Calculated properties

zinc(II) oxide (R-3m, no. 166), in the NiO lattice; r2SCANh; calculated VBM–CBM gap: 3.07 eV; vs experiment: unstrained ZnO (wurtzite, P63mc): band gap = 3.37 eV (bulk)
NaCl-type cuprous chloride; optB88-vdW (remark: doubtful: the gap is so narrow that the bands may be crossed or inverted); calculated VBM–CBM gap: 0.09 eV; vs experiment: CuCl (zincblende, F-43m): band gap = 3.4 eV
Hf2MgO5 (Cmcm, no. 63), ε_[001] = +0.75%, uniaxial; mBJ; calculated VBM–CBM gap: 6.62 eV
spinel cadmium gallium oxide (Fd-3m, no. 227); SCAN; calculated VBM–CBM gap: 1.98 eV; vs experiment: band gap = 3.5 eV (powder, diffuse reflectance)
Cr2AlNbS6 (R3); HSE06; calculated VBM–CBM gap: 0.00 eV
RbAgO (I4/mmm), -1.5% biaxial strain in the (100) plane; WC; calculated VBM–CBM gap: 1.44 eV
FeSeS (Pmn21, no. 31), (100) in-plane biaxial strain of -1.2%; HSE06; calculated VBM–CBM gap: 1.82 eV
β-MoSi2 (P6222); HSEsol; calculated VBM–CBM gap: 0.55 eV
AlInCO (P3m1, no. 156), (0001) in-plane biaxial strain of -2.4%; PBE+D3; calculated VBM–CBM gap: 0.00 eV
BST 50/50 (Imm2, no. 44); r2SCANh; calculated VBM–CBM gap: 3.24 eV; vs experiment: Ba0.5Sr0.5TiO3 (alloy, Pm-3m): optical gap = 3.96 eV (film)
rhombohedral lanthanum aluminum oxide, (11-20) in-plane biaxial strain of +2%; HSE06@PBE; calculated VBM–CBM gap: 5.17 eV; vs experiment: unstrained LaAlO3 (perovskite, R-3c): band gap = 5.6 eV
VWO4 (Cmmm, no. 65), (010) in-plane biaxial strain of -1%; PBE; calculated VBM–CBM gap: 0.00 eV
VRuO4 (P21/c, no. 14), in the RuNbO4 lattice; PBEsol; calculated VBM–CBM gap: 0.00 eV
yttrium monoaluminate (R-3c, no. 167); B3LYP+D3(BJ)-ATM; calculated VBM–CBM gap: 7.18 eV
sulvanite copper niobium sulfide; GW (G0W0 from PBE) (remark: doubtful: the step to a band edge, which was taken from another method's bands, may not hold here); calculated VBM–CBM gap: 2.59 eV
Sn2CdSSe2 (P3m1, no. 156), in the PbSn2SSe2 lattice; HSE06; calculated VBM–CBM gap: 0.53 eV
Tl3PBr6 (Fm-3m, no. 225); PW91; calculated VBM–CBM gap: 0.66 eV
stannous oxide, two-dimensional crystal, uniaxial strain of +2.25% in the sheet plane, transverse to the shortest primitive vector, no Poisson relaxation; PBE+SOC; calculated VBM–CBM gap: 2.90 eV
kappa-aluminium oxide, biaxially strained by +2% in the (001) plane, cell otherwise fixed; PBEsol; calculated VBM–CBM gap: 4.53 eV; vs experiment: unstrained Al2O3 (R-3c): band gap = 9.0 eV
ZnAgMn6N2 (P4/mmm, no. 123); SCAN; calculated VBM–CBM gap: 0.00 eV
MoSeTe, two-dimensional crystal; HSE06 (remark: doubtful: the step to a band edge, which was taken from another method's bands, may not hold here); calculated VBM–CBM gap: 0.28 eV
germanium(II) oxide (P4/nmm, no. 129), under 1.5 GPa; LDA; calculated VBM–CBM gap: 0.59 eV
diamond cubic elemental silicon; GW (G0W0 from PBEsol); calculated VBM–CBM gap: 1.06 eV; vs experiment: band gap = 1.11 eV (300 K)
Ti3ZrO8 (P-4m2, no. 115); HSE06; calculated VBM–CBM gap: 3.57 eV